When Ir3Pd3GeSi2 (#174) is calculated with PBEsol, the cell volume per atom is 14.2 Å³/atom. We ran MACE-MPA-0 (machine-learned potential) on AgCsF3 perovskite and found that its cell volume per atom is 18.6 Å³/atom. Experiment gives it a volume of 17.94 Å³/atom (diffraction). We ran PBEsol on B33 NiZr and found that its cell volume per atom is 16.2 Å³/atom. Measurements on it find a volume of 16.65 Å³/atom (diffraction). We ran PBE on IrSr2O4 (#139) and found that its cell volume per atom is 14.3 Å³/atom. Experimentally, IrSr2O4 (I41/acd) has a volume of 13.89 Å³/atom (diffraction). We ran RPBE on 4H-Ge (#194) and found that its cell volume per atom is 24.5 Å³/atom. Measurements on Ge (Fd-3m) find a volume of 22.64 Å³/atom (298 K, diffraction). We ran PBE on CdHgMn2 (#225) (+1.2% strain applied along the [111] axis) and found that its cell volume per atom is 18.0 Å³/atom. When Si7C (#12) is calculated with Tersoff (force field), the cell volume per atom is 17.1 Å³/atom. When Zr2SrBaO6 (#38) (+0.75% strain applied along the [010] axis) is calculated with rigid-ion Morse (force field) (remark: doubtful), the cell volume per atom is 14.6 Å³/atom. We ran PBE+D3 on In2SeS (#187) (under biaxial strain of +0.8% in the (0001) plane) and found that its cell volume per atom is 28.9 Å³/atom. When GaInO2 (#160) is calculated with PBE+D3, the cell volume per atom is 15.4 Å³/atom. When Nb2VGeSi5 (#107) is calculated with PBE, the cell volume per atom is 14.5 Å³/atom. When K3Cl2Br (#164) is calculated with optB88-vdW, the cell volume per atom is 28.1 Å³/atom. When MgFBr (#194) is calculated with optB88-vdW, the cell volume per atom is 24.1 Å³/atom. When HfO2 (#60) (6 GPa) is calculated with r2SCAN, the cell volume per atom is 11.8 Å³/atom. Experimentally, HfO2 (P21/c) at ambient pressure has a volume of 11.53 Å³/atom (diffraction). We ran PET-OMat-S (machine-learned potential) on SnSi7C8 (#8) (-3% strain applied along the [001] axis) and found that its cell volume per atom is 10.9 Å³/atom. We ran AM05 on CdZnS2 (P3m1) (-1% uniaxial strain along [0001]) and found that its cell volume per atom is 22.4 Å³/atom. We ran RPBE on ZnSiN2 (#160) and found that its cell volume per atom is 11.0 Å³/atom. We ran r2SCAN on TiSi (Pm-3m) (at 1.5 GPa) and found that its cell volume per atom is 14.7 Å³/atom. When rooseveltite (BiAsO4) is calculated with SevenNet-0 (machine-learned potential), the cell volume per atom is 14.0 Å³/atom. As measured, it has a volume of 13.35 Å³/atom (diffraction). When Ta2Si3C2Ge3 (R3m) is calculated with PBE, the cell volume per atom is 16.1 Å³/atom. When Mg2Cl3Br (P3m1) is calculated with PET-OMat-S+D3(BJ) (machine-learned potential), the cell volume per atom is 23.0 Å³/atom. We ran PET-OMat-S (machine-learned potential) on HfCuSrO4 (#107) and found that its cell volume per atom is 12.6 Å³/atom. When Nb2CIn MAX phase (P63/mmc) is calculated with r2SCAN, the cell volume per atom is 15.8 Å³/atom. When AlCoMoTi (#47) (under biaxial strain of -3% in the (010) plane) is calculated with EAM (force field) (remark: doubtful: it relaxed to a cell whose proportions differ from the given one's by over 8%), the cell volume per atom is 15.0 Å³/atom.